Calculated properties

Compound	Space group	Method	Remark	Mean atomic volume [Å³ per atom]	lab value
Mo3Co3Ge2Si2	Pm, #6	r²SCAN	-	13.9	-
Ga2AlP3	P3m1, #156	PET-OMAD-S (machine-learned potential)	-	20.2	-
InGaSe2	Cm	PBE+D3(BJ)	-	26.9	-
spinel MgIn2S4	-	GGA-PBE	-	23.0	volume = 21.80 Å³/atom (diffraction)
CuAu-type In0.5Ga0.5P	-	PBEsol+D3	-	22.5	-
Sb8SeS11	Pm	PBE+D3(BJ)	-	23.7	-
TiNbCN	R3m, #160	GGA-PBEsol	-	10.2	-
ordered Cd0.2Zn0.8S0.2Te0.8	Imm2, #44	GGA-PBE	-	28.7	-
ordered DyTa0.5Nb0.5O4	P2, #3	MACE-MPA-0 (machine-learned potential)	-	12.6	-
YBiSbO4Br	I4/mmm, #139	GGA-PBEsol	-	16.4	-
wurtzite GaSb	-	SevenNet-0 (machine-learned potential)	-	30.0	-
TaB	Fm-3m, #225	PET-OMat-S (machine-learned potential)	-	12.1	TaB (Cmcm): volume = 11.21 Å³/atom (diffraction)
ordered In0.5Ga0.5Se0.5Te0.5	R3m, #160	PET-OMat-S+D3(BJ) (machine-learned potential)	-	29.4	-
LaSiGeTaO8	I-4m2, #119	GGA-PBEsol	-	12.1	-
trigonal Te	P3121, #152	DFT-LDA	-	31.4	volume = 34.00 Å³/atom (diffraction)
ordered Al0.25Ga0.75Sb	P-43m, #215	GGA-PBEsol	-	28.7	-
CdSb	Pbca, #61	WC	-	28.6	volume = 28.46 Å³/atom (diffraction)
NiB	Cmcm	GGA-PBEsol	-	7.8	volume = 8.02 Å³/atom (diffraction)
BiSb	R3m, #160	PET-MAD-S 1.6 (machine-learned potential)	-	34.3	-
Ti2VCN2	P-3m1, #164	PET-OMAD-S (machine-learned potential)	-	9.2	-
Ir5CoAl6	Cmmm, #65	PET-OMat-S (machine-learned potential)	-	13.4	-
monoclinic ZnWO4	-	GGA-PBE	-	11.4	volume = 11.07 Å³/atom (293 K, diffraction)
Nb3VO8	Immm, #71	GGA-PBEsol	doubtful	11.2	-
ordered ZnS0.5Se0.5	P3m1, #156	GGA-PBEsol	-	20.7	-
zinc-blende AlAs	F-43m	TPSS	-	23.2	volume = 22.67 Å³/atom (diffraction)
Ni	-	revTPSS	doubtful: the cell isn't fully relaxed	10.4	volume = 10.94 Å³/atom (diffraction)
cubic perovskite SrFeO3	Pm-3m, #221	r²SCAN	-	11.3	-
TiCrC2	R-3m, #166	GGA-PBE	-	9.2	-
RhSn	P213	r²SCAN	-	17.2	volume = 16.90 Å³/atom (diffraction)
thortveitite (Sc2Si2O7)	-	CHGNet 0.3.0+D3(BJ) (machine-learned potential)	-	11.6	volume = 11.47 Å³/atom (diffraction)
ordered PtGe0.5Si0.5	Pmn21, #31	GGA-PBEsol	-	15.5	-
ordered Rb3P0.5As0.5	P-6m2, #187	GGA-PBE	-	43.3	-